Simulation summary

- TiGa in I41/amd, (001) surface, 19.2 Å film: r²SCAN WF 3.69 eV
- CaFeSn3 in I4mm, (100) surface, 9.4 Å film: SCAN+rVV10 DOS within ~0.2 eV of E_F 0.566 states/eV per atom, spin polarization P close to the Fermi level -16.97 %
- ordered CdS0.2Se0.8 in Cm, No. 8: GGA-PBEsol direction-averaged hole mass m_h (harmonic mean) 0.158 m0
- BaSr5TiO8 in P4/mmm, No. 123, mid pair: HSE minimum Ba–Ba separation 5.054 Å
- chalcopyrite MgGeP2, Mg-site vanadium, 1/8 substitution: PET-OMat-S+D3(BJ) (machine-learned potential) ΔE_sub 1.67 eV
- BiSbV2O8 in I-4, No. 82: r²SCAN+rVV10 E_f -2.10 eV per atom
- NbRu3 in P63/mmc: SevenNet-l3i5 (machine-learned potential) E_f -0.13 eV per atom
- zinc-blende BeO, (110) surface plane, 13.4 Å thick: r²SCAN calculated minimum direct band gap 6.560 eV; vs observed: bulk BeO (wurtzite, P63mc): band gap = 10.6 eV
- Ti2TaSi5Ge in P1: HSE E_f -0.54 eV per atom
- HgAs2 in P-3m1, No. 164: PET-OMAD-S+D3(BJ) (machine-learned potential) E_f 0.07 eV per atom
- InAl2As2Sb in I-4m2, No. 119, (100) surface plane, 10.6 Å thick: optB86b-vdW electron affinity χ 4.36 eV
- ordered Na0.5Li0.5HS in C2, No. 5, S-site I (I_S), 1/8 substitution: SOGGA calculated ε(lowest unoccupied) − ε(highest occupied) 0.000 eV
- Ir4SeO7 in R-3, No. 148, pair in the close arrangement: HSE12s DOS within ~0.4 eV of E_F 0.496 states/eV per atom
- CoIn2Te4 in C2, No. 5: PET-OMat-S (machine-learned potential) volume 34.4 Å³ per atom
- Sc3Ru3BP2 in P-62m, No. 189: r²SCAN DOS within ~0.2 eV of E_F 0.204 states/eV per atom
- Ti6AuGa5 in Immm, No. 71: BEEF-vdW DOS within ~0.4 eV of E_F 0.868 states/eV per atom